Formula  Symmetry  Method  Cell volume per atom [Å³/atom]  measured
YCuHfS4  Imma  r2SCAN  21.5  -
V3Rh5Pd  P63/mcm  r2SCAN  13.8  -
Y2Pd5Cu5  Pmmm  r2SCAN  16.1  -
C<sub>15</sub>H<sub>17</sub>N<sub>3</sub>OS  P-1  r2SCAN+rVV10  9.2  -
Sc<sub>2</sub>Rh<sub>3</sub>Ga<sub>2</sub>  C2/m  r2SCAN  16.1  -
Ag15In4Sn  P4/mmm  r2SCAN  18.4  -
CaLaPuO6  P-31c  r2SCAN+U  15.6  -
CaMgAu<sub>2</sub>Al<sub>2</sub>  P-3m1  r2SCAN  20.2  -
FrHgF<sub>4</sub>  C2/c  r2SCAN  20.8  -
cubic Na<sub>3</sub>Bi  -  r2SCAN+rVV10  27.1  -
Rb<sub>2</sub>Ag<sub>2</sub>GeS<sub>4</sub>  C2/c  r2SCAN+rVV10  25.7  volume = 26.06 Å³/atom (296 K, diffraction)
FrHoCdSe<sub>3</sub>  Cmcm  r2SCAN+rVV10  31.4  -